Within PET-MAD-S 1.6 (machine-learned potential), Ag2CuSbS4 in I-42m is found to have an average volume per atom of 22 Å3/atom. Within rVV10, CdSn<sub>3</sub>O<sub>4</sub> in Amm2 is found to have an average volume per atom of 18 Å3/atom. AlV<sub>3</sub> in P4/mmm was studied in HSE06 hybrid DFT, where its average volume per atom equals 13 Å3/atom. V<sub>5</sub>Ge<sub>3</sub> in P6<sub>3</sub>/mcm ((0001) biaxial strain, ε = -1.5%) was studied in CHGNet 0.3.0 (machine-learned potential), where its average volume per atom equals 14 Å3/atom. Experiment gives unstrained V5Ge3 (P63/mcm) a volume of 14.23 Å³/atom (diffraction). Within MACE-MPA-0 (machine-learned potential), Ga<sub>2</sub>Y<sub>6</sub>N in Fm-3m is found to have an average volume per atom of 24 Å3/atom. Ni<sub>3</sub>VTi<sub>2</sub> in R-3m was studied in DFT-LDA, where its average volume per atom equals 12 Å3/atom. L12 Pt<sub>3</sub>Ti in Pm-3m (uniaxial [001] strain of +0.5%) was studied in DFT (PBEsol), where its average volume per atom equals 15 Å3/atom. When unstrained Pt3Ti (Pm-3m) is measured, the volume is 14.80 Å³/atom (diffraction). Cu<sub>2</sub>Zr<sub>8</sub>AsP in P4/m was studied in SevenNet-l3i5 (machine-learned potential), where its average volume per atom equals 19 Å3/atom. Within MS2, NbBaSbO<sub>6</sub> in P312 is found to have an average volume per atom of 16 Å3/atom. CoFeY<sub>2</sub>Ge<sub>4</sub> in C2 was studied in PET-OMAD-S (machine-learned potential), where its average volume per atom equals 17 Å3/atom. Within optPBE-vdW, GdPd2Si2 in I4/mmm (-3% uniaxial strain along [001]) is found to have an average volume per atom of 18 Å3/atom. Within optB88-vdW, TlSiP in R3m is found to have an average volume per atom of 26 Å3/atom. Within optB88-vdW, CS<sub>2</sub> in P4<sub>2</sub>/mnm is found to have an average volume per atom of 26 Å3/atom. Within DFT (PBEsol), IrCo<sub>7</sub> in P4/mmm is found to have an average volume per atom of 11 Å3/atom. Al<sub>3</sub>Zn<sub>5</sub>La<sub>2</sub> in P-4m2 was studied in SOGGA, where its average volume per atom equals 19 Å3/atom. Within DFT (PBEsol), Sc<sub>2</sub>HfLa<sub>6</sub> in C2/m (C2/m chemical order, 33% hetero-pairs) is found to have an average volume per atom of 30 Å3/atom. Ga<sub>2</sub>Mo<sub>3</sub> in P4/mbm was studied in PET-OMat-S (machine-learned potential), where its average volume per atom equals 15 Å3/atom. Ti<sub>2</sub>TaSe<sub>4</sub>Te<sub>2</sub> in P3m1 ((0001) biaxial strain, ε = -1%) was studied in rev-vdW-DF2, where its average volume per atom equals 24 Å3/atom. Within r2SCAN meta-GGA, NbZrBa<sub>2</sub>O<sub>6</sub> in P4/mmm is found to have an average volume per atom of 14 Å3/atom. Within r2SCAN meta-GGA, CuNb<sub>3</sub> in P4/nmm is found to have an average volume per atom of 17 Å3/atom. Cu<sub>3</sub>AsS<sub>4</sub> in I-42m ((100) biaxial strain, ε = +2.4%) was studied in DFT (PBEsol), where its average volume per atom equals 18 Å3/atom. In experiments on unstrained Cu3AsS4 (Pmn21), the volume is 18.46 Å³/atom (diffraction). Within r2SCAN meta-GGA, Hf<sub>2</sub>BaSrO<sub>6</sub> in P4/mmm is found to have an average volume per atom of 14 Å3/atom. Within rVV10, O1-NiO<sub>2</sub> (uniaxial [1-100] strain of -1.6%) (remark: doubtful: it relaxed to a cell whose proportions differ from the given one's by over 8%) is found to have an average volume per atom of 10 Å3/atom. Within DFT-LDA, Sn<sub>3</sub>Pu in Pm-3m (remark: not the ground state) is found to have an average volume per atom of 23 Å3/atom. Experimentally, it has a volume of 24.81 Å³/atom (diffraction). Within DFT (PBEsol), NiPt<sub>6</sub>ReMn in Fmm2 (remark: doubtful) is found to have an average volume per atom of 14 Å3/atom. Li2TaBiSe6 in R-3 was studied in DFT (PBEsol), where its average volume per atom equals 23 Å3/atom. Within SevenNet-0+D3(BJ) (machine-learned potential), Ca2AlTaO6 in Fm-3m is found to have an average volume per atom of 11 Å3/atom. Within PET-OMAD-S+D3(BJ) (machine-learned potential), RuO<sub>4</sub> in C2/c ((100) biaxial strain, ε = -2%) is found to have an average volume per atom of 15 Å3/atom. Within GAM, YbKBr<sub>3</sub> in Pm-3m ((111) biaxial strain, ε = +1.5%) is found to have an average volume per atom of 38 Å3/atom. Within r2SCAN+rVV10, InB<sub>3</sub>N<sub>2</sub>P<sub>2</sub> in Pmm2 is found to have an average volume per atom of 14 Å3/atom. PbCuLa in P6<sub>3</sub>mc ((10-10) biaxial strain, ε = +1.5%) was studied in PET-OMAD-S (machine-learned potential), where its average volume per atom equals 25 Å3/atom. Within r2SCAN meta-GGA, BiBa<sub>3</sub>O in Pm-3m ((111) biaxial strain, ε = +2%) is found to have an average volume per atom of 33 Å3/atom.